| Compound | Space group | Case | Functional | Remark | Result | measured |
|---|---|---|---|---|---|---|
| ordered Mg0.25Hg0.25Zn0.5Te | #115 | - | PBE+D3(BJ) | - | electron effective mass 0.08 electron masses | - |
| ordered Ta0.5Nb0.5MoS4 | #44 | +2% biaxial strain in the (010) plane, other dimensions held | GFN1-xTB (tight binding) | - | density of states within about 0.4 eV of the Fermi level 0.432 states/eV per atom; energy relative to the unstrained cell 7.809 meV/atom; mean in-plane stress, positive in tension 3.429 GPa | - |
| ordered Hf0.5Ti0.5NbN2 | #10 | -0.75% biaxial strain in the (001) plane | MACE-MPA-0 (machine-learned potential) | - | energy relative to the unstrained cell 1.309 meV/atom; mean in-plane stress, positive in tension -2.656 GPa | - |
| potassium sodium iron fluoride K2NaFe2F7 | #68 | - | r2SCAN | - | magnetic moment 0.00 μB per atom | - |
| Ti2N2ClBr | Pmm2 | +1.5% biaxial strain in the (001) plane, other dimensions held | LDA | - | energy relative to the unstrained cell 6.447 meV/atom; mean in-plane stress, positive in tension 3.977 GPa | - |
| TaSiCSn | Pmm2 | -1.6% biaxial strain in the (001) plane | PBE | - | volume 16.8 Å³ per atom | - |
| manganese chromium phosphide MnCrP8 | #5 | - | PET-OMat-S (machine-learned potential) | without LO-TO splitting | highest zone-center phonon 513 cm⁻¹ | - |
| Ga7PAs6 | #160 | -2.4% biaxial strain in the (0001) plane | PBE | - | hole mass (harmonic mean over directions) 0.085 m_e; energy relative to the unstrained cell 13.67 meV/atom; mean in-plane stress, positive in tension -3.961 GPa | - |
| ZrO2 | C2/m | - | optB88-vdW | doubtful | hole mass (harmonic mean over directions) 3.304 m_e | - |
| cobalt mercury oxide CoHg5O6 | #156 | - | CHGNet 0.3.0 (machine-learned potential) | doubtful: it relaxed to a cell whose proportions differ from the given one's by over 8%; without LO-TO splitting | highest zone-center phonon 415 cm⁻¹ | - |
| Ge2AsScO5 | P3m1 | - | SCAN | - | density of states within about 0.2 eV of the Fermi level 0.276 states/eV per atom | - |
| Ti2WSi2Ge4 | #5 | - | PBEsol | - | density of states within about 0.2 eV of the Fermi level 0.302 states/eV per atom | - |
| Ga3As2Sb | #8 | -0.8% uniaxial strain along [001] | PET-OMat-S (machine-learned potential) | - | volume 25.8 Å³ per atom | - |
| platinum(IV) sulfide (PtS2) | - | isolated sheet, +2% biaxial strain in its plane | PBE+SOC | - | electron effective mass 0.41 electron masses | - |
| P2SeS2 | - | sheet, on the lattice of As2SeS2 | PBEsol | - | electron affinity 3.90 eV | - |
| wurtzite Si0.5Ge0.5 | #186 | -2.25% uniaxial strain along [1-100] | PBEsol | - | lattice constant a 3.840 Å; lattice constant c 6.457 Å; density 3.999 g/cm³; mean distance to the nearest neighbour 2.369 Å; shortest distance from Si to its first shell of neighbours 2.369 Å; longest distance from Si to its first shell of neighbours 2.406 Å | - |
| VNbO4 | Cmmm | +3% biaxial strain in the (001) plane | r2SCAN | - | longest distance from V to its first shell of neighbours 2.107 Å; strain normal to the (001) plane -3.656 % | - |
| FeCoPdMn intermetallic | #47 | - | vdW-DF-cx | - | volume 12.8 Å³ per atom | - |
| NaSbSTe | #25 | at 2 GPa | r2SCAN+D3(BJ)-ATM | doubtful | density of states within about 0.4 eV of the Fermi level 0.174 states/eV per atom | - |
| α-titanium | - | - | optB88-vdW | - | volume 17.0 Å³ per atom | volume = 17.66 Å³/atom (diffraction) |
| WAsBr | - | isolated sheet, +2% biaxial strain in its plane | BLYP | doubtful | electron affinity 4.76 eV | - |
| MnFe2Ni intermetallic | #12 | - | PET-OMat-S (machine-learned potential) | - | lowest optical phonon at the zone centre (negative if imaginary) 126.3 cm⁻¹ | - |
| barium chromium molybdenum oxide Ba4Cr6MoO16 | #42 | - | r2SCAN | - | theoretical gap between filled and empty bands at the mesh's k-points, which can be wider than the band gap (0 if under 0.1 eV) 0.61 eV | - |
| CdHgS2 | C2 | - | PET-MAD-S 1.6 (machine-learned potential) | - | volume 22.8 Å³ per atom | - |
| BiSbSe2Te | #160 | - | r2SCAN+D3(BJ) | - | electron effective mass 0.15 electron masses | - |
| HfGeSi2O8 | Immm | - | MACE-MPA-0 (machine-learned potential) | - | bulk modulus 237 GPa | - |
| MgCl2 | Ibam | - | LDA | - | electron effective mass 0.63 electron masses | - |
| hafnium vanadium sulfide HfVS4 | #164 | -3.6% biaxial strain in the (0001) plane, other dimensions held | rev-vdW-DF2 | - | theoretical band gap 0.00 eV | - |
| Ge2Si | #44 | at 4 GPa | Tersoff (force field) | without LO-TO splitting | highest zone-center phonon 469 cm⁻¹ | - |
| PbGeCSi | #6 | +0.5% biaxial strain in the (001) plane | PBEsol | - | longest distance from Ge to its first shell of neighbours 2.499 Å; strain normal to the (001) plane -0.154 % | - |
| indium gallium aluminum phosphide InGaAlP3 | #8 | - | PBEsol | without LO-TO splitting | highest zone-center phonon 424 cm⁻¹ | - |
| rutile VO2 | P42/mnm | - | RPBE | - | volume 10.2 Å³ per atom | volume = 9.77 Å³/atom (diffraction) |